crystal, space group, case, experiment, functional, result
GaAlN2, P-4m2, at 7.5 GPa, -, PBEsol, lowest zone-center optical phonon frequency (negative if imaginary) 161.7 cm-1; directionally averaged lattice thermal conductivity κL at 300 K 125.2 W/m·K; phonon thermal conductivity perpendicular to the c-axis at 300 K 145.2 W/m·K; c-axis lattice thermal conductivity at 300 K 85.15 W/m·K; orientation-averaged phonon thermal conductivity at 300 K for isotopically pure material 135.2 W/m·K
Ga2Al2N3P, Cmm2, "(001) biaxial strain, ε∥ = +1.5%, ε⊥ = 0", -, PET-MAD-S 1.6 (machine-learned potential), lowest zone-center optical phonon frequency (negative if imaginary) 156.2 cm-1
Ba2CN2BrI, Cm, at 1.5 gigapascals, -, HSE06+BSE, exciton binding energy (lowest direct state) 1.180 eV; photon energy of the first optically allowed exciton resonance 4.390 eV; n(589 nm) with excitonic effects 2.079
Pb5ZnS6, P-3m1, -, -, MGGAC, electron effective mass 0.30 m_e
LaFeC, P4/nmm, -, -, r²SCAN, mean density of states in a window of roughly ±0.4 eV centred on EF 0.962 states/eV per atom; maximum phonon frequency at Γ (simulation cell) 561.7 cm-1
VPtNi, P-6m2, -, -, HISS, mean density of states in a window of roughly ±0.2 eV centred on EF 0.453 states/eV per atom; average band velocity magnitude at EF 6.464 10⁵ m/s
SrCuIn2Ge, I4mm, fixed SrAuIn2Ge cell, -, HSE06, theoretical band gap Eg 0.0 eV
MgCdHg2S4, Pm, -, -, optB88-vdW, electron effective mass 0.10 m_e
SO3, P21/c, -, volume 13.78 Å³/atom (diffraction), r2SCAN+rVV10, volume 13 Å³/atom
InAl2AsP2, P3m1, -, -, MS1, electron effective mass 0.35 m_e
LaRhH6, R-3m, -, -, HSE06, heat of formation -0.6 eV atom⁻¹
HfTiWPd, P4mm, fixed HfTiNbPd cell, -, HISS+SOC, mean density of states in a window of roughly ±0.2 eV centred on EF 0.550 states/eV per atom; average band velocity magnitude at EF 4.639 10⁵ m/s
BeCd4Se5, I-4, -, -, r²SCAN, mass density 5.456 g/cm3; average nearest-neighbor distance ⟨dNN⟩ 2.451 Å; lattice parameter a 9.342 Å; lattice parameter c 5.953 Å; avg. NN distance at the Cd site (4 neighbors) 2.653 Å
Ca6Se3S2, C2/m, -, -, MACE-MPA-0 (machine-learned potential), heat of formation -1.8 eV atom⁻¹
CdIn2SnO6, R3, +3% [1-100] uniaxial strain, -, r²SCAN, low-frequency dielectric constant 13
Cu2AgAu, P2/m, -, -, HSE06, volume 15 Å³/atom